HoCu4Cd (F-43m): calculated and measured properties

Volume. Calculations give 15.05 Å³/atom with r²SCAN. Measurements give 15.75 Å³/atom (diffraction).